Computed values

CsB3O5 [Fdd2, #43] was studied in GGA-PBE, where its computed band gap equals 4.67 eV. Measurements on CsB3O5 (P212121) find an optical gap of 7.42 eV (absorption edge).
CrWI6 [R3, #146] was studied in r2SCAN+rVV10, where its largest site-resolved magnetic moment equals 3.22 Bohr magnetons, its spontaneous magnetization equals 0.25 T and its energetic preference for ferromagnetism over the lowest-lying alternative ordering equals 5 meV per magnetic atom.
BaAg2 [P6/mmm, #191] was studied in r²SCAN, where its V/N equals 29.7 Å3/atom. Experimentally, BaAg2 (Imma) has a volume of 28.16 Å³/atom (diffraction).
GaTaO4 [Cmmm, #65] was studied in GGA-PBEsol, where its formation enthalpy equals -2.47 eV atom⁻¹.
Within r²SCAN, Ce2O2S [P-3m1] is found to have a crystal density of 6.01 g/cm^3, an E_compound − E_competing phases of -102 meV/atom and a cohesive energy of 6.70 eV atom⁻¹. In the lab, Ce2O2S (P-3m1) shows a density of 6 g/cm³ (hexagonal, 298 K).
Within PBEsol+DMFT at 600 K, paramagnetic, NiPS3 [C2/m, #12] is found to have a largest unscreened (instantaneous) local moment along one axis within DMFT of 1.85 Bohr magnetons, a largest persistent on-site moment along one axis in the paramagnetic DMFT solution of 1.8 Bohr magnetons and a computed energy gap of the paramagnetic state from dynamical mean-field theory of 2.4 eV. As measured, it has a band gap of 1.6 eV (monoclinic, approximate).
Within r2SCAN+rVV10, YCr2NbS6 [R-3, #148] is found to have a largest site-resolved magnetic moment of 2.93 Bohr magnetons, a spontaneous magnetization of 0.46 T and an energetic preference for ferromagnetism over the lowest-lying alternative ordering of 22 meV per magnetic atom.
Sr2La2CoW2O12 [R-3m, #166] was studied in r2SCAN+U (remark: the magnetic order is undecided), where its largest site-resolved magnetic moment equals 2.59 Bohr magnetons, its spontaneous magnetization equals 0.14 T and its energetic preference for ferromagnetism over the lowest-lying alternative ordering equals 0.0 meV per magnetic atom.